Computed values

Sn13Ni4Ca7 (No. 83) | DFT-PBE | formation energy -0.50 eV per atom
tetragonal BaTiO3 (P4mm) | DFT-PBEsol | formation energy -3.19 eV per atom; vs experimental value: formation enthalpy -1659.8 kJ/mol (298 K)
MgCd2ZnTe4 (P3m1) | DFT-PBE | electron effective mass 0.10 electron masses
chromium disilicide (CrSi2) (No. 181), -2.4% strain applied along the [0001] axis | DFT (r2SCAN) | hole mass (harmonic mean over directions) 1.149 m_e | energy relative to the unstrained cell 9.122 meV/atom | uniaxial stress, positive in tension -10.74 GPa; vs experimental value: unstrained CrSi2 (C40, P6222): hole mass 5 m_e (density-of-states, approximate)
Zn3B2Ge3C2 (No. 187) | DFT-PBEsol | formation energy 0.67 eV per atom
MgZrTa2O8 (Cm), +3% biaxial strain in the (001) plane | DFT-PBE | mean in-plane stress, positive in tension 8.208 GPa
stishovite (silica) (No. 136) | PBE0 | computed band gap 7.86 eV; vs experimental value: optical gap 8.75 eV (single crystal, 290 K, optical absorption threshold)
MgSnO2, sheet, isotropic in-plane strain of +2% | DFT-PBE (remark: doubtful) | electron effective mass 0.92 electron masses
wurtzite InN (P63mc) | PET-OMAD-S (machine-learned potential) | lowest optical phonon at the zone centre (negative if imaginary) 79.89 cm⁻¹
DyNbS4 (I-4m2), at 3 GPa | DFT (LDA) | magnetic moment 0.85 μB per atom
NaBeSb (P63/mmc), -2.4% biaxial strain in the (0001) plane, other dimensions held | SevenNet-0+D3(BJ) (machine-learned potential) (remark: without LO-TO splitting) | highest zone-center phonon 428 cm⁻¹
MgZn3S2Se2 (P3m1), +1% uniaxial strain along [1-100] | SevenNet-0 (machine-learned potential) | energy relative to the unstrained cell 0.452 meV/atom | uniaxial stress, positive in tension 0.640 GPa
aluminum tantalate (AlTaO4) (No. 36), under +6.75% shear between [001] and [010] | DFT-PBE | computed band gap 3.40 eV
Heusler Co2MnSi | DFT (r2SCAN) | elastic Debye temperature 613.2 K; vs experimental value: Debye temperature 520 K (calorimetric, low-temperature specific heat)
Ni3Co3Fe2 (No. 115), under +4.5% shear between [110] and [001] | DFT-PBE | density of states within about 0.2 eV of the Fermi level 0.735 states/eV per atom | spin polarisation near the Fermi level -53.85 % | largest spin moment on one atom 2.715 μB
W3NbSi8 (No. 65) | MACE-MPA-0 (machine-learned potential) (remark: without LO-TO splitting) | highest zone-center phonon 410 cm⁻¹